Calculated properties

- SrCaMg4In2Sn2 in Amm2: HSE12 volume 27.4 Å^3/atom
- CdAlSbSe in R3m, -3.6% biaxial strain parallel to (0001): r2SCAN meta-GGA strain along the (0001) plane normal 2.394 %
- A15 Ta3Au in Pm-3n, ε_[001] = +0.5%, uniaxial: r2SCAN meta-GGA min. optical phonon freq. at Γ (imag. as negative) 74.13 cm⁻¹
- V4W in R-3m: r2SCAN meta-GGA lattice parameter a 4.274 Å, cell parameter along the c axis 13.07 Å, calculated density 9.343 g/cm³, ⟨dNN⟩ 2.586 Å
- AlBNAs in R3m, -1% biaxial strain parallel to (11-20): GGA-PBEsol (remark: doubtful: the gap is so narrow that the bands may be crossed or inverted) theoretical Eg^dir 0.586 eV
- PtAu2 in P-3m1: HSE06 hybrid DFT theoretical electronic band gap 0.00 eV
- alpha-TiCr2, +3% biaxial strain parallel to (001): HSE06 hybrid DFT (remark: without LO-TO splitting) highest phonon wavenumber at q = 0 (without LO–TO splitting) 390 cm⁻¹
- TiNb3B4 in Pmm2: r2SCAN+SOC volume 11.2 Å^3/atom
- Mg2Zn2SeTe3 in P-4m2, same cell size and shape as Cd2Zn2SeTe3: vdW-DF min. optical phonon freq. at Γ (imag. as negative) 47.64 cm⁻¹
- Zr3Al in Pmmn, same cell size and shape as Zr3Sn: r2SCAN meta-GGA electrical resistivity at 300 K 119.5 uOhm cm; vs measured: unstrained Zr3Al (Pm-3m): resistivity = 93 μΩ cm (293 K)
- Hf2MnN in Cmcm: PET-OMat-S (machine-learned potential) (remark: without LO-TO splitting) highest phonon wavenumber at q = 0 (without LO–TO splitting) 495 cm⁻¹
- yttrium orthoaluminate in P2_1/m: GGA-PBEsol electron effective mass m* 0.46 mₑ
- Zr3Ti3Ge2As in P-62m, -1% biaxial strain parallel to (0001): PET-MAD-S 1.6 (machine-learned potential) volume 18.0 Å^3/atom
- Sc2HfZrN2O4 in C2: GGA-PBEsol (remark: without LO-TO splitting) highest phonon wavenumber at q = 0 (without LO–TO splitting) 828 cm⁻¹
- ScSbO4 in Cmmm, -3% biaxial strain parallel to (010): GGA-PBEsol theoretical Eg^dir 2.156 eV
- lithium thioindate in R3m: GGA-PBEsol E_f -0.87 eV/atom
- InAl3P2As2 in P-4m2, ε_[110] = -1%, uniaxial: GGA-PBEsol volume 22.7 Å^3/atom
- Ti3InGa2 in P4/mmm: PET-OMAD-S (machine-learned potential) min. optical phonon freq. at Γ (imag. as negative) 85.68 cm⁻¹
- CuPt-ordered In0.5Al0.5P, -2% biaxial strain parallel to (0001): SCAN+rVV10 strain energy 10.35 meV/atom, ⟨σ∥⟩ (tension positive) -3.548 GPa
- Ag3SbO4 in P-43n, +2% uniaxial strain along [110], other dimensions held: PET-OMat-S (machine-learned potential) strain energy 0.849 meV/atom, uniaxial stress σ (positive in tension) 0.955 GPa
- ordered Al0.5Ga0.5O in Cc: r2SCAN meta-GGA mean clamped-ion dielectric constant 3.808, long-wavelength index of refraction (isotropic average) 1.951
- Ca4NPTe in Cmcm: r2SCAN+rVV10 theoretical Eg^dir 1.305 eV
- RuCuP in F-43m: optB88-vdW volume 14.0 Å^3/atom
- CsZnBiBr6 in P312: GGA-PBEsol theoretical electronic band gap 3.36 eV
- ZnTlAlSeTe3 in P1: HSE06 hybrid DFT min. optical phonon freq. at Γ (imag. as negative) 51.61 cm⁻¹
- CaY3Pt4Cd2 in C2: r2SCAN+SOC electronic DOS in a window of about ±0.4 eV centered on the Fermi energy 0.521 states/eV per atom
- wolframite-type scandium tantalate: r2SCAN+D3(BJ) theoretical electronic band gap 4.70 eV
- LaSbS2F2 in Pmn21: r2SCAN+rVV10 volume 19.1 Å^3/atom
- YLuTi2N2O4 in C2: GGA-PBEsol volume 11.2 Å^3/atom
- Cs3RbTe2 in P-4m2, +0.75% biaxial strain in the (001) plane: GGA-PBEsol (remark: without LO-TO splitting) highest phonon wavenumber at q = 0 (without LO–TO splitting) 79 cm⁻¹
- Cu2TeF6 in R-3: rVV10 theoretical electronic band gap 0.29 eV
- Ba2LaNbO6 in R-3: HSE06 hybrid DFT volume 16.1 Å^3/atom; vs measured: Ba2LaNbO6 (C2/m): volume = 16.10 Å³/atom (diffraction)